Computed values

PBE+U predicts that a (100) slab of rutile (TiO2) (6.9-Å-thick slab) has an ionisation energy of 7.77 eV. Experiment gives TiO2 (P42/mnm) an ionisation energy of 8 eV ((110) face).